rocksalt ZrN [Fm-3m], -3% isotropic strain within the (001) plane; PET-MAD-S 1.6 (machine-learned potential); atomic volume 12 Å³ per atom [observed: unstrained ZrN (Fm-3m): volume 11.99 Å³/atom (diffraction)]